CaSc2ZrO6 in R3, at 2.5 GPa
functional: r2SCAN
lowest optical phonon at the zone centre (negative if imaginary): 180.7 cm⁻¹
mean electronic relative permittivity: 4.181
long-wavelength refractive index (mean over directions): 2.045
birefringence (extraordinary less ordinary index): -0.069

ZrNbSiC in P-6m2
functional: HISS
density of states within about 0.2 eV of the Fermi level: 0.390 states/eV per atom

TaPtTl in F-43m
functional: r2SCAN
density: 15.57 g/cm³
mean distance to the nearest neighbour: 2.719 Å
lattice constant a: 6.279 Å
mean distance from the Tl site to its 4 nearest neighbours: 2.719 Å

CaO2 in C2/c
functional: PBE0-1/3
computed band gap: 7.0 eV

RbCrSe2 in R3m
functional: HSE06
volume: 27 Å³/atom

Hg7S2Se2Te3 in R3m
functional: PBEsol
elastic constant C44: 11.81 GPa
Poisson's ratio (Hill average): 0.370
longitudinal speed of sound in a polycrystal: 2.886 km/s
transverse speed of sound in a polycrystal: 1.312 km/s
elastic Debye temperature: 141.4 K

MgCdZnS3 in R3m
functional: PET-OMAD-S (machine-learned potential)
shear modulus (Hill average): 20.16 GPa
Young's modulus (Hill average): 54.56 GPa
elastic constant C11: 88.35 GPa
elastic constant C12: 48.20 GPa
elastic constant C13: 44.86 GPa
elastic constant C33: 107.7 GPa

Sc2Al2BiSb in I4mm
functional: r2SCAN
lowest optical phonon at the zone centre (negative if imaginary): 68.39 cm⁻¹

B2NAs in P-4m2, at 7.5 GPa
functional: PBEsol
lowest optical phonon at the zone centre (negative if imaginary): 301.4 cm⁻¹

AgAlSe2 in P3m1, +0.75% uniaxial strain along [1-100]
functional: PBE0
volume: 21 Å³/atom
experimental value: unstrained AgAlSe2 (I-42d): volume 23.83 Å³/atom (diffraction)

Sr2CaSe3 in P-3m1
functional: PET-OMAD-S (machine-learned potential)
elastic constant C44: 36.85 GPa
Poisson's ratio (Hill average): 0.241
longitudinal speed of sound in a polycrystal: 4.338 km/s
transverse speed of sound in a polycrystal: 2.533 km/s
elastic Debye temperature: 274.7 K

filled β-cristobalite-type CsTaN2 in Fd-3m
functional: N12-SX
computed smallest direct gap: 3.278 eV
experimental value: band gap 2.2 eV (powder, diffuse reflectance)

RbTaO3 in R-3
functional: MACE-MPA-0 (machine-learned potential)
formation energy: -2.8 eV/atom

rock-salt GaTe in Fm-3m, -1% uniaxial strain along [111]
functional: HSE06
remark: without LO-TO splitting
highest zone-center phonon: 79 cm-1
experimental value: unstrained GaTe (monoclinic layered, C2/m): highest zone-centre phonon 280 cm⁻¹ (300 K, Raman spectroscopy)

In3SnPb2Sb3 in R3
functional: HSE06
volume: 30 Å³/atom

α-Ta2C in P-3m1, +2.4% shear strain between [11-20] and [1-100]
functional: OFR2
computed band gap: 0.0 eV
experimental value: unstrained Ta2C (P-3m1): band gap 0 eV (a metal, no gap)